Benchmark for Tl2PbZrS4 (C2/c)

Volume. Calculations give 26.45 Å³/atom with PBE, 25.4 Å³/atom with r²SCAN+rVV10 and 25.97 Å³/atom with r²SCAN. Experiment gives 25.31 Å³/atom (296 K, diffraction).